Computed values

Calculations on Ba$_5$P$_4$ (space group Cmce) (-1.5% biaxial strain in the (001) plane) with CHGNet 0.3.0+D3(BJ) (machine-learned potential) yield a volume per atom of 31.4 Å³ per atom. Measurements on unstrained Ba5P4 (Pnma) find a volume of 32.10 Å³/atom (diffraction).

Calculations on AlInSi$_2$S$_6$ (space group Cm) (-1.2% uniaxial strain along [100]) with r²SCAN+D3(BJ) yield a volume per atom of 20.8 Å³ per atom.

Calculations on Ti$_2$PdAl$_8$ (space group P4/mmm) with PBEsol yield an enthalpy of formation of -0.42 eV per atom.

With r2SCAN, we obtain for La$_2$PdZnAs$_2$O$_2$ (space group P$\bar{4}$m2) (+0.8% biaxial strain in the (110) plane) a volume per atom of 19.0 Å³ per atom.

Calculations on CsZnBiF$_6$ (space group P312) (-1% biaxial strain in the (10-10) plane) with r²SCANh yield a calculated lowest direct band-gap energy E$_{dir}$ of 6.030 eV.

With r2SCAN, we obtain for Ba6Co2NiGe3 (space group Cm) (remark: doubtful) a volume per atom of 37.1 Å³ per atom.

Calculations on Ba$_8$Sb$_3$P (space group Amm2) with LDA (remark: doubtful) yield an electronic DOS in a window of about ±0.4 eV centered on the Fermi energy of 0.666 states/eV per atom.

With PET-OMat-S (machine-learned potential), we obtain for RuCoNiAl$_3$ (space group P4mm) a Hill-averaged shear modulus G$_H$ of 94.96 GPa, an E$_{VRH}$ of 240.3 GPa, an elastic stiffness constant C$_{11}$ of 249.3 GPa, an elastic stiffness constant C$_{12}$ of 133.8 GPa, an elastic stiffness constant C$_{13}$ of 119.9 GPa and an elastic stiffness constant C$_{33}$ of 293.8 GPa.